DFT results

ZrSiO4 [I41/amd], +1.5% biaxial strain in the (100) plane; PBE; computed band gap E<sub>g</sub> 4.48 eV; vs experiment: unstrained ZrSiO4 (body-centred tetragonal, I41/amd): band gap = 6.5 eV (approximate experimental value)
MgO<sub>6</sub>Si<sub>2</sub>Zn [R3]; PBEsol; directionally averaged hole effective mass (harmonic mean) 2.195 m_e; polycrystalline shear modulus in the Voigt-Reuss-Hill approximation 101.0 GPa; Hill-averaged Young's modulus 259.2 GPa; elastic stiffness constant C<sub>11</sub> 431.9 GPa; elastic stiffness constant C<sub>12</sub> 152.6 GPa
WTiO4 [I-4m2], -1.5% biaxial strain in the (001) plane; r2SCAN; out-of-plane strain normal to (001) 0.621 %
aluminium nitride; B3LYP; computed lowest direct band-gap energy E<sub>dir</sub> 6.245 eV; vs experiment: band gap = 6.3 eV (hexagonal)
BaCuFeO<sub>5</sub>Y [P4mm], uniaxially strained by +1.5% along [001]; revPBE; computed band gap E<sub>g</sub> 0.00 eV
MnN [P63mc], +2% biaxial strain in the (0001) plane, other dimensions held; CHGNet 0.3.0 (machine-learned potential); total energy per atom referenced to zero strain 4.521 meV atom⁻¹; ⟨σ<sub>∥</sub>⟩ (tension positive) 3.172 GPa
Cd<sub>2</sub>Te<sub>3</sub>Zn [Cm], chemically ordered, Imm2; PBE+D3; computed band gap E<sub>g</sub> 0.96 eV
Al<sub>3</sub>GaN<sub>4</sub> [Pm], -2% (010) biaxial strain; PBE+D4; m<sub>e</sub>* 0.29 m_e
AuInO [Cmme], 6 GPa; PBEsol; cell parameter a 6.106 Å; b 8.600 Å; c-axis length 4.005 Å; mass per unit volume 10.35 g/cm^3; average nearest-neighbor distance 2.094 Å
barium titanium trisulfide [R3m]; MACE-MPA-0 (machine-learned potential); mean atomic volume 22.9 A^3/atom; vs experiment: BaTiS3 (P63/mmc): volume = 22.92 Å³/atom (diffraction)
R8 germanium, biaxially strained by -2.25% in the (11-20) plane, cell otherwise fixed; GFN1-xTB (tight binding); computed band gap E<sub>g</sub> 0.00 eV
β-trisilicon tetranitride, relaxed from P63/m; TPSS (remark: doubtful: it includes the strain energy of another functional's geometry); energy relative to the P31c phase -0.20 meV atom⁻¹
AlN<sub>2</sub>Sc [C2/m]; PET-OMat-S (machine-learned potential); ΔH<sub>f</sub> -1.51 eV/atom
SiGe5P8 [Pm], at 3 GPa; r2SCAN; cell parameter a 9.663 Å; b 3.703 Å; c-axis length 9.716 Å; mass per unit volume 3.487 g/cm^3; average nearest-neighbor distance 2.273 Å; distance from germanium to the closest atom in its first coordination shell 2.271 Å
Cu3Au-type Au<sub>3</sub>Pd, uniaxially strained by +1.5% along [001]; TPSS (remark: doubtful); DOS within ~0.2 eV of E<sub>F</sub> 0.312 states/eV per atom
SnGe3SSe3 [Pm], +3% uniaxial strain along [001]; rev-vdW-DF2; cell parameter a 4.379 Å; b 3.909 Å; c-axis length 11.34 Å; mass per unit volume 5.181 g/cm^3; average nearest-neighbor distance 2.569 Å; distance from selenium to the closest atom in its first coordination shell 2.580 Å
In3GaTe2S2 [P3m1], +0.75% biaxial strain in the (0001) plane; optB88-vdW; mean atomic volume 31.1 A^3/atom
rock salt stannous telluride; r2SCAN (remark: doubtful: the gap is so narrow that the bands may be crossed or inverted); computed lowest direct band-gap energy E<sub>dir</sub> 0.138 eV; vs experiment: band gap = 0.3 eV (rock-salt, 0 K, direct)
cubic potassium cadmium trifluoride [Pm-3m], 6 GPa; GW (G₀W₀@PBE); computed band gap E<sub>g</sub> 6.15 eV
elemental silicon; PBE; mean atomic volume 20.4 A^3/atom; vs experiment: volume = 20.02 Å³/atom (diffraction)
HfSTe, sheet, biaxially strained in plane by +1.2%; PBEsol (remark: without LO-TO splitting); highest-frequency Γ mode without LO–TO splitting 285 1/cm
O<sub>6</sub>PbSnSrTi [Pmm2]; LDA (remark: doubtful); m<sub>e</sub>* 1.57 m_e
Sr3Ru2O5Br2 [I4/mmm], -1.5% biaxial strain in the (001) plane; PET-OMAD-S (machine-learned potential); mean atomic volume 17.1 A^3/atom
MoO<sub>8</sub>TaV [Cm], uniaxially strained by -1% along [001]; HSE06; computed band gap E<sub>g</sub> 2.31 eV
Mg<sub>3</sub>S<sub>7</sub>SeZn<sub>5</sub> [P3m1], biaxially strained by +2% in the (11-20) plane, cell otherwise fixed; PBEsol; average nearest-neighbor distance 2.385 Å; distance from magnesium to the closest atom in its first coordination shell 2.432 Å; maximum first-shell Mg–neighbour separation r<sub>max</sub> 2.498 Å
platinum(IV) selenide, sheet, in the PtS<sub>2</sub> lattice; HSE06; electron affinity (EA) 4.12 eV
BiCs<sub>2</sub>F<sub>6</sub>Rb [Fm-3m]; r2SCAN; mean atomic volume 23.6 A^3/atom; vs experiment: volume = 22.96 Å³/atom (diffraction)
In<sub>5</sub>Sn [R32], +2% (0001) biaxial strain; PBEsol (remark: doubtful); total energy per atom referenced to zero strain 2.365 meV atom⁻¹
Al3P5N8 [Pmm2]; LAK; DOS within ~0.4 eV of E<sub>F</sub> 0.234 states/eV per atom
alpha-quartz silicon(IV) oxide; HSE06; computed lowest direct band-gap energy E<sub>dir</sub> 7.806 eV; vs experiment: SiO2 (P42/mnm): optical gap = 8.75 eV (single crystal, 290 K, optical absorption threshold)
Li2TaPO6 [R-3]; PBE; mass per unit volume 5.859 g/cm^3; average nearest-neighbor distance 1.803 Å; cell parameter a 4.933 Å; c-axis length 12.98 Å; mean bond length between the P site and its 6 nearest neighbours 1.723 Å
Mo<sub>2</sub>SeTe<sub>7</sub>W<sub>2</sub> [P3m1], -3% (0001) biaxial strain; HSE06@PBE; computed lowest direct band-gap energy E<sub>dir</sub> 1.295 eV